First-principles data

vdW-DF3-opt2 gives SrBi$_2$O$_4$ in C2/m a theoretical direct gap E$_g$,dir of 2.726 eV.
LDA gives AgHSe in Aem2 a theoretical direct gap E$_g$,dir of 1.229 eV.
OFR2 predicts that tetragonal InGaAl2N4 in P-42m, No. 111 has a theoretical direct gap E$_g$,dir of 1.912 eV.
TPSSh gives HgZn$_3$Se$_2$Te$_2$ in P3m1 (uniaxially strained by -1.5% along [11$\bar{2}$0]) a theoretical direct gap E$_g$,dir of 0.350 eV.
TASK predicts that Sc$_2$InGaN$_4$ in Cmmm ((100) plane strained biaxially by +3.6%) has a theoretical direct gap E$_g$,dir of 0.827 eV.
LDA gives Si$_2$SnGe in Cc (uniaxially strained by -2% along [001]) a theoretical direct gap E$_g$,dir of 0.349 eV.
MS2 gives Y$_2$S$_2$Se in Immm (using the Sc$_2$S$_2$Se cell parameters) a theoretical direct gap E$_g$,dir of 2.123 eV.
LAK gives Sn$_3$GeSi$_6$ in R3m a theoretical direct gap E$_g$,dir of 0.326 eV.
In the lab, TeO2 (alpha-TeO2 (paratellurite), P41212) shows a smallest direct gap of 3.79 eV (powder, diffuse reflectance spectroscopy). revPBE0 gives γ-tellurium(IV) oxide in P2$_1$2$_1$2$_1$ a theoretical direct gap E$_g$,dir of 5.232 eV.
GLLB-SC gives SnSiS$_4$ in I$\bar{4}$ a theoretical direct gap E$_g$,dir of 4.069 eV.
As measured, MgZn2O3 (alloy, P63mc) has a band gap of 3.99 eV (film, optical transmission). DD-RSH-CAM predicts that MgZn2O3 in I-4m2 has a theoretical direct gap E$_g$,dir of 4.678 eV.
evGW0@PBEsol gives Li2ClI in I-42d (-1.5% biaxial strain in the (001) plane) a theoretical direct gap E$_g$,dir of 6.862 eV.
HSE06 predicts that Cd$_2$Hg$_2$ZnS$_5$ in I$\bar{4}$m2 ((001) plane strained biaxially by -1%) has a theoretical direct gap E$_g$,dir of 1.471 eV, a strain-induced change in total energy of 0.873 meV/atom and an avg. in-plane stress (+ = tension) of -0.576 GPa.
HSE06 predicts that Cd$_2$Zn$_2$S$_3$Se in R3m has a theoretical direct gap E$_g$,dir of 2.185 eV and a harmonic mean of the directional hole effective masses of 0.388 m_e.
HSE06+D3 gives HfSnS$_4$ in P3m1 (+4.5% [1$\bar{1}$00] uniaxial strain, lateral dimensions fixed) a theoretical direct gap E$_g$,dir of 2.701 eV, a strain-induced change in total energy of 18.26 meV/atom and a σ$_{uniaxial}$ (tensile > 0) of 5.494 GPa.
MN12-SX gives KBa2BiO5 in Immm a theoretical direct gap E$_g$,dir of 3.090 eV.
HSE06 gives Na$_2$LiTaS$_4$ in P$\bar{4}$2m (+2% [100] uniaxial strain, lateral dimensions fixed) a theoretical direct gap E$_g$,dir of 4.310 eV, a strain-induced change in total energy of 1.112 meV/atom and a σ$_{uniaxial}$ (tensile > 0) of 0.478 GPa.
HSE06 gives BaMgAsF in P4/nmm (using the BaMgPF cell parameters) a theoretical direct gap E$_g$,dir of 2.221 eV.
TPSSh predicts that Pb$_2$Sn$_2$S$_3$Se in R$\bar{3}$m has a theoretical direct gap E$_g$,dir of 0.179 eV.
Experimentally, GeSe2 (P21/c) has a band gap of 2.5 eV (crystalline). r2SCAN+rVV10 gives GeSe2 in P41212 a theoretical direct gap E$_g$,dir of 1.835 eV.
HSE06 predicts that In$_2$Al$_3$P$_4$Sb in R3m has a theoretical direct gap E$_g$,dir of 1.290 eV.
TPSSh predicts that In$_2$TiF$_6$ in C2/m (under +1.5% shear between [001] and [010]) has a theoretical direct gap E$_g$,dir of 2.192 eV.
HSE06 predicts that Li$_2$TaNbO$_6$ in Amm2 ((001) plane strained biaxially by -0.5%) has a theoretical direct gap E$_g$,dir of 5.071 eV.
TASK gives SiSe2 in Ibam (at 8 GPa) a theoretical direct gap E$_g$,dir of 2.764 eV.
vdW-DF3-opt1 predicts that AgGaSnO$_4$ in I$\bar{4}$ (using the AgScSnO$_4$ cell parameters) has a theoretical direct gap E$_g$,dir of 0.585 eV.
evGW@r2SCAN predicts that Cs2LiAlCl6 in Fm-3m has a theoretical direct gap E$_g$,dir of 7.458 eV.
HISS predicts that Al$_5$P$_3$BiSb in R3m has a theoretical direct gap E$_g$,dir of 0.907 eV.
DD-r2SCANH predicts that CdZn$_3$S$_2$Se$_2$ in R3m has a theoretical direct gap E$_g$,dir of 2.269 eV.
Experiment gives CeO2 (Fm-3m) a smallest direct gap of 3.27 eV (cubic fluorite, powder, UV-vis absorption). r2SCAN0+SOC predicts that ceria (ceric oxide) in Fm$\bar{3}$m has a theoretical direct gap E$_g$,dir of 4.651 eV.
DD-r2SCANH predicts that rubidium bisulfide (RbHS) in Cmcm (optimized at 3 GPa from a Cmcm starting geometry) has a theoretical direct gap E$_g$,dir of 5.997 eV.
HSEsol+SOC predicts that NaInS$_2$ in I$\bar{4}$2d has a theoretical direct gap E$_g$,dir of 3.039 eV and a harmonic mean of the directional hole effective masses of 0.676 m_e.
HSE03+SOC predicts that Li2AgAsS4 in I-42m (+4.5% biaxial strain in the (100) plane, other dimensions held) has a theoretical direct gap E$_g$,dir of 2.614 eV.